{"formula": "AgAu5Pt6", "sg": "I4mm", "xc": "DFT-PBEsol", "energy of mixing from PtAu and PtAg in the P4/mmm structure [meV/atom]": -9.604}
{"formula": "MgO8W2Zn", "sg": "P2", "case": "Cl_O defect (site 3 of 4), 1 in 16", "xc": "DFT-PBE", "lattice constant a [Å]": 4.816, "lattice constant b [Å]": 5.831, "lattice constant c [Å]": 5.147, "mean distance from the doped site to its nearest neighbour [Å]": 2.372, "change in volume per atom [%]": 5.798}
{"formula": "Ga2In2SSe3", "sg": "P3m1", "case": "Br_S defect, 1 in 4", "xc": "PET-OMat-S+D3(BJ) (machine-learned potential)", "substitution energy [eV]": 0.40}
{"formula": "(100) Si2TiZr surface", "sg": "Pmn2_1", "case": "7.4 Å film", "xc": "DFT-PBEsol", "surface energy [J/m²]": 2.08}
{"formula": "AsSb3Se3", "sg": "R3m", "case": "S_As defect, 1 in 4", "xc": "PBEsol+D3(BJ)", "remark": "doubtful: it includes the strain energy of another functional's geometry", "substitution energy [eV]": 0.92}
{"formula": "AsBi3Fe4V4", "sg": "P-43m", "xc": "DFT-PBEsol", "remark": "doubtful: the gap is so narrow that the bands may be inverted", "mean electron effective mass [electron masses]": 0.62}
{"formula": "δ-GaSe", "case": "two-dimensional (2D) nanosheet, 2 layers", "xc": "HSE06@PBE", "calculated smallest direct gap [eV]": 2.382, "measured": "GaSe (P63mc): band gap = 2.3 eV (film, 3 layers, 77 K, scanning tunnelling spectroscopy)"}
{"formula": "(001) pyrite-type OsSe2 surface", "case": "8.9 Å film", "xc": "DFT-r2SCAN", "remark": "doubtful: it includes the strain energy of another functional's geometry", "surface energy [J/m²]": 1.25}
{"formula": "(11-20) NNaSn surface", "sg": "P6_3mc", "case": "10.0 Å film", "xc": "DFT-HSE06", "electron affinity [eV]": 2.56}
{"formula": "Bi2Pb2Te5", "sg": "Cm", "case": "Sn_Bi defect (site 2 of 2), 1 in 8", "xc": "DFT-r2SCAN", "substitution energy [eV]": 0.28}
{"formula": "Sc3In", "sg": "Pm-3m", "xc": "DFT-PBEsol", "density of states within about 0.2 eV of the Fermi level [states/eV per atom]": 1.778, "mean Fermi velocity [10⁵ m/s]": 1.805}
{"formula": "(100) AlAsGa2Sb2 surface", "sg": "Imm2", "case": "4.3 Å film", "xc": "DFT-PBEsol", "electron affinity [eV]": 4.17}
{"formula": "(100) CNa4O6Zr surface", "sg": "C2", "case": "9.3 Å film", "xc": "DFT-PBE", "electron affinity [eV]": 1.51}
{"formula": "(100) S2Se2TeZn5 surface", "sg": "I-4m2", "case": "4.0 Å film", "xc": "AM05", "surface energy [J/m²]": 0.35}
{"formula": "Ga2SeTe", "sg": "P-3m1", "case": "two-dimensional (2D) nanosheet, 2 layers", "xc": "PBE+D3(BJ)", "remark": "doubtful", "electron affinity [eV]": 4.53}
{"formula": "(010) O5Ta2 surface", "sg": "Pmmn", "case": "6.6 Å film", "xc": "revPBE", "ionization potential [eV]": 5.20}